Compound	Symmetry	Case	Functional	Shear modulus [GPa]	Young's modulus [GPa]	experiment
Li2Si2O5	#81	-	r²SCAN	35	88	Li2Si2O5 (Ccc2): Young's modulus = 122 GPa (polycrystal, 295 K, ultrasonic resonance); Li2Si2O5 (amorphous): shear modulus = 30 GPa
C15 ThOs2	-	-	r²SCAN	26.9	77.5	-
AgPbI3	#11	-	r2SCAN+rVV10	6	15	-
BaPt2Ag3	#191	-	r²SCAN	37	97	-
ReCoIr6	#129	-	r²SCAN	207	519	-
Sc3BeB4C	#174	-	r2SCAN+rVV10	183.2	412	-
LaEuAl2O6	#44	-	r²SCAN	121	303	-
Y4Ir7Ga6	Im-3m	-	GGA-PBE	69.6	180	-
VMo2Si6	#69	ISPIN = 1	r²SCAN	168	397	-
CdSnSb2	#26	-	r2SCAN+rVV10	19	51	-
TiBe2Ge	#139	-	r²SCAN	85	207	-
AuCu3-type TmIn3	-	-	GGA-PBE	21.9	58	-
Li6OS2	#225	-	GGA-PBE	23	57	-
KCuSb2TeSe3	#63	-	r2SCAN+rVV10	14.5	39	-
PrOs3B2	#191	-	GGA-PBE	120	311	-
ScBeSi	#194	-	r²SCAN	90	210	-